DFT-LDA predicts that a two-dimensional (2D) nanosheet of HfSn<sub>2</sub>SSe<sub>5</sub> (under an in-plane biaxial strain of -0.75%) has a calculated band gap of 0.20 eV. DFT (PBE) gives cubic Pr<sub>4</sub>CoIn<sub>6</sub>Ga<sub>6</sub> (Im-3m, No. 229) an energy of formation of -0.46 eV/atom. DFT (PBE) predicts that HfSnS4 (Cmmm) has a volume of 23.4 Å³/atom. PET-OMat-S (machine-learned potential) gives hexagonal CaHfCu<sub>10</sub> (P6/mmm, No. 191) a lowest optical phonon at the zone centre (negative if imaginary) of 28.30 cm⁻¹. PBE+U gives monoclinic BaSr<sub>3</sub>Ni<sub>4</sub>F<sub>16</sub> (Cm, No. 8) a largest spin moment on one atom of 1.840 μB. DFT (PBE) predicts that orthorhombic Zr<sub>2</sub>CrSi<sub>6</sub> (C222, No. 21) has a density of 4.905 g/cm³, a mean distance to the nearest neighbour of 2.555 Å, a lattice constant a of 4.792 Å, a lattice constant b of 8.548 Å, a lattice constant c of 6.661 Å and a mean distance from the Zr site to its 10 nearest neighbours of 2.768 Å. MACE-MPA-0 (machine-learned potential) predicts that cubic potassium hexabromoselenate (Fm-3m, No. 225) (pressurized to 3 GPa) has a volume of 30.0 Å³/atom. When K2SeBr6 (Fm-3m) at ambient pressure is measured, the volume is 30.91 Å³/atom (diffraction). vdW-DF predicts that orthorhombic Ti<sub>2</sub>CSi (Pmmn, No. 59) (remark: doubtful: it includes the strain energy of another functional's geometry) has an energy of formation of -0.59 eV/atom. DFT (r2SCAN) predicts that orthorhombic MnFePd<sub>3</sub>Ni<sub>3</sub> (Pmmm, No. 47) has a density of states within about 0.2 eV of the Fermi level of 0.462 states/eV per atom, a spin polarisation near the Fermi level of -43.76 % and a largest spin moment on one atom of 3.932 μB. DFT (PBE) predicts that tetragonal Cs<sub>2</sub>HgGeBr<sub>6</sub> (P4/mmm, No. 123) has an energy of formation of -1.22 eV/atom. GLLB-SC predicts that GaAlS3 (Cc) (+1.5% biaxial strain in the (001) plane) has a calculated smallest direct gap of 4.030 eV. PBE+D3(BJ) gives triclinic MnReS<sub>4</sub> (P-1, No. 2) (-2.25% [001] uniaxial strain, lateral dimensions fixed) a mean distance to the nearest neighbour of 2.278 Å, a shortest distance from S to its first shell of neighbours of 2.228 Å and a longest distance from S to its first shell of neighbours of 2.458 Å.